Compound, Symmetry, Case, Method, Remark, Result, measured
Al (aluminum), Fm-3m, "V(Al)-mediated Pd(Al) diffusion, path: the lowest for long-range travel", DFT (r2SCAN), a rival form or path lies close; the same calculation in PBEsol missed its lab check, migration volume (positive if pressure raises the barrier) 4.7 Å³; slope of the migration barrier with tensile biaxial strain in the (111) plane (minimum over orientations) -61 meV/%; slope of the migration barrier with tensile biaxial strain in the (111) plane (maximum over orientations) -4 meV/%; slope of the migration barrier with tensile strain under uniaxial stress along [100] (minimum over orientations) -50 meV/%; slope of the migration barrier with tensile strain under uniaxial stress along [100] (maximum over orientations) 11 meV/%, -
"slab model of the tetragonal ZrO2 (110) surface (P42/nmc, free-standing, 4 cation layers)", -, "indexed on a 3.6 × 3.6 × 5.2 Å cell, with 2 H2O taken up on each face per 26 Å² cell", HSE06 on r2SCAN+rVV10 geometries, not checked against measurements; sensitive to the arrangement of H; the k-mesh can miss a band edge, ionisation energy (mean of both faces) 6.71 eV; electron affinity (mean of both faces) 0.86 eV; computed band gap (counting any surface states) 5.84 eV, -
Ru (ruthenium), P63/mmc, "(6-1-50) facet, unreconstructed, terrace ending in a close pair of planes, vicinal to (10-10), lowest-energy edge termination in PBEsol, whose least coordinated atom is Ru with 7 neighbours", DFT (PBEsol), not checked against measurements, surface energy 3.63 J/m², -
first transition state encountered when liquid water cleaves the Si-Ge bond of SiH(GeH3)2-GeH3 (a cluster representing SiGe), -, "3 further explicit waters, in pure water, associative path; at this point: Si-O forms and 2 H transfers", ωB97M-V/SMD//B3LYP-D4, -, Si-Ge Wiberg bond order (bond to the leaving group) 0.66; intrinsic atomic orbital charge on the central Si 0.50 e; intrinsic atomic orbital charge on the leaving Ge -0.05 e; Si-O Wiberg bond order (forming bond) 0.40, -
clean tungsten (110) surface, -, "reaction Mo(CO)6 → Mo(CO)5* + CO* at a full inhibitor layer of methanethiol (bound by MeSH → CH3S* + ½ H2; 8.1 per nm²), 1.48 nm² cell", optB88-vdW//r2SCAN+rVV10, "not checked against measurements; other bonds change too; the inhibitors move aside, over an unknown barrier", reaction energy (from the separated reactants to the adsorbed products) 1.42 eV, -
"ZrO2 in the polar orthorhombic Pca2_1 structure with Gd replacing 6.25% and Si replacing 3.12% of the cations, charge-balanced by vacancies on 1.56% of the O sites", -, "stress-free, one quasi-random Zr29Gd2SiO63 cell", DFT (PBEsol), -, mean static permittivity (at fixed strain) 28.7; static permittivity along the long axis a (at fixed strain) 23.0; static permittivity along b (at fixed strain) 29.7; static permittivity along the polar axis c (at fixed strain) 33.4, -
beta-silicon nitride, -, "interstitial Ag, net spin 1 μB at charge -2 and 0 μB at charge -3", DD-r2SCAN, "one charge is never the lowest (negative U); such barriers missed their lab check, and real ones can be far lower", classical capture barrier from the configuration-coordinate curves (electron capture at charge -2) 0.01 eV; Marcus capture barrier (electron capture at charge -2) 0.01 eV, -
a-InGaZnO (In:Ga:Zn = 2:1:1), -, "99 O atoms, defect-free, quenched sample 5", DFT (r2SCAN), not checked against measurements; a learned potential made the glass, "mean initial-state O 1s binding-energy shift (of the 16 bonded to 2 In and 1 Ga, relative to the mean of all) -0.11 eV; mean initial-state O 1s binding-energy shift (of the 7 bonded to 2 In, 1 Ga and 1 Zn, relative to the mean of all) 0.11 eV; mean initial-state O 1s binding-energy shift (of the 4 bonded to 2 In and 1 Zn, relative to the mean of all) -0.31 eV; mean initial-state O 1s binding-energy shift (of the 11 bonded to 2 In and 2 Zn, relative to the mean of all) 0.20 eV; mean initial-state O 1s binding-energy shift (of the 7 bonded to 3 In, relative to the mean of all) -0.46 eV; mean initial-state O 1s binding-energy shift (of the 6 bonded to 3 In and 1 Ga, relative to the mean of all) 0.30 eV", -
bilayer of WSSe (S-W-Se from the bottom) on MoSSe (S-Mo-Se from the bottom) midway between AbA BaB and AbA CbC stacking, -, "sites lettered from the bottom, anions in capitals, strained to a common lattice", optB86b-vdW, not checked against measurements; sensitive to the choice of valence shells, energy relative to AbA BaB stacking 22.16 meV per unit cell; interlayer spacing between the facing atomic planes 3.267 Å, -
α-quartz silica, P3221, "Fe substituting for Si, charge -1, spin 5/2, about C2 symmetry, nucleus: Fe with 4 O at 1.83 to 1.84 Å, part of the defect and with the most spin", DD-PBE0 on HSE06 geometries, "transition-metal guests' couplings missed their lab check; the orbital term is left out, and may be large", isotropic ⁵⁷Fe hyperfine coupling a -21.9 MHz; axial ⁵⁷Fe hyperfine coupling b (A∥ = a + 2b) -0.06 MHz, -
Ta5N6, P63/mcm, -, DFT (r2SCAN), -, bulk modulus 306 GPa, "bulk modulus = 287 GPa (powder, synchrotron XRD in a diamond anvil cell to 41 GPa)"
gas-phase reaction Ga(tBu)3 → Ga(tBu)2 + tBu, -, -, ωB97M(2)//PBE0-D3(BJ), not checked against measurements, bond dissociation enthalpy at 298 K 258.7 kJ/mol, -
gas-phase reaction Ti(NiPr2)(OMe)3 → TiH(OMe)3 + iPrN=CMe2, -, -, transition-state theory on PBE0-D3(BJ), not checked against measurements, log10 of the high-pressure rate constant in s⁻¹ (200 °C) -7.4; log10 of the high-pressure rate constant in s⁻¹ (300 °C) -3.8; log10 of the high-pressure rate constant in s⁻¹ (400 °C) -1.3, -
amorphous-phase InGaZnO4, -, "In atom (with a share of the trapped electrons; neighbours O at 2.13, 2.15 and 2.18 Å; nearest metal Ga at 2.95 Å; 4.61 Å from the defect) at interstitial H (charge -1; as a hydroxyl; nearest metals Ga at 2.2 Å, Ga at 2.5 Å, Ga at 2.7 Å, Zn at 2.8 Å and In at 3.0 Å)", DFT (r2SCAN), "such values missed their lab check, which had only other elements; a learned potential made the glass; metals trap two of the electrons, and in HSE06 such forms are almost never as stable as charge +1; includes a lasting rearrangement of the glass", quadrupole coupling C_Q of ¹¹⁵In 304 MHz; field-gradient asymmetry η 0.78, -
LaF3(0001) surface, -, "ligand transfer F* + AlCl(CH3)2 → CH3* + AlFCl(CH3), which hands CH3 to a top La atom (originally bonded to 9 F), 1.33 nm² cell", transition-state theory on rev-vdW-DF2//r2SCAN+rVV10, r2SCAN+rVV10 missed its lab check on barriers; a higher saddle may lie on the way; a lower path may exist; the products lie above the transition state, "log10 of the rate of crossing the barrier in s⁻¹ (from the gas at 1 Torr, per free site, 350 °C) -6.0; log10 of the rate constant of crossing the barrier in s⁻¹ (from the adsorbed state, 150 °C) -13.7; log10 of the rate constant of crossing the barrier in s⁻¹ (from the adsorbed state, 250 °C) -8.8; log10 of the rate constant of crossing the barrier in s⁻¹ (from the adsorbed state, 350 °C) -5.4", -
non-crystalline Ga-Zn oxide of metal composition Ga:Zn = 1:1, -, "O atom (bonded to 2 Ga and 1 Zn; 3.46 Å from the defect) at interstitial H (charge -1; as H on metal; nearest metals Zn at 1.7 Å, Zn at 1.9 Å, Zn at 2.3 Å, Zn at 2.8 Å and Zn at 3.0 Å)", LAK on r2SCAN geometries, such values missed their lab check; a learned potential made the glass; usually not the lowest form at this charge; includes a lasting rearrangement of the glass, quadrupole coupling C_Q of ¹⁷O -4.76 MHz, -